Simulation summary

Within HSE06, β-distrontium silicate (P2₁/c, no. 14) is found to have a calculated band-gap energy of 6.34 eV. Within r2SCAN, Cu₆ZnIn (Pmm2, no. 25) is found to have a K_0 of 137 GPa. CdGa₄Sb₄Se (R3m, no. 160) was studied in HSE06+D3, where its calculated E_g (direct) equals 0.95 eV, its calculated band gap in the presence of spin-orbit coupling equals 0.72 eV, its density equals 5.74 g/cm^3 and its formation energy ΔE_cp relative to the most competing phases equals 8 meV atom⁻¹. CaCuSb (P6₃/mmc, no. 194) was studied in r2SCAN, where its cell volume per atom equals 23.3 A^3/atom. Experimentally, it has a volume of 23.29 Å³/atom (diffraction). Within r2SCAN, the V₆Fe₇(20-25) surface (R-3m, no. 166) is found to have a work function of 4.42 eV. Sc₂SnO₂ (I4/mmm, no. 139) was studied in r2SCAN+rVV10, where its density equals 4.73 g/cm^3, its formation energy ΔE_cp relative to the most competing phases equals 87 meV atom⁻¹, its cohesion energy equals 6.24 eV per atom and its DOS at the Fermi level equals 0.17 per eV per atom. The (100) surface of NbTe3 (P21/m) was studied in r2SCAN+rVV10, where its surface energy γ equals 0.11 J/m^2. Within r2SCAN, the (010) surface of MoRu2 (Cmcm) is found to have a work function of 4.43 eV. Within DD-r2SCANH with spin-orbit coupling, Cs₂CaH₄ (I4/mmm, no. 139) is found to have a DD-r2SCANH minimum direct gap minus fundamental gap of 0.03 eV. the BaNi₃Si₂(0001) surface (P6₃/mmc, no. 194) was studied in learned potential, on a structure that it relaxed and DFT didn't, where its adsorption energy of CO predicted by a machine-learned interatomic potential on its own optimized structure, with no DFT optimization equals -1.01 eV. Within r2SCAN+rVV10, Hf₂MoIn (P4/mmm, no. 123) is found to have a cell volume per atom of 19.7 A^3/atom. Ba₃Pt₂Sb₃ (Cmcm, no. 63) was studied in r2SCAN, where its calculated band-gap energy equals 0.00 eV.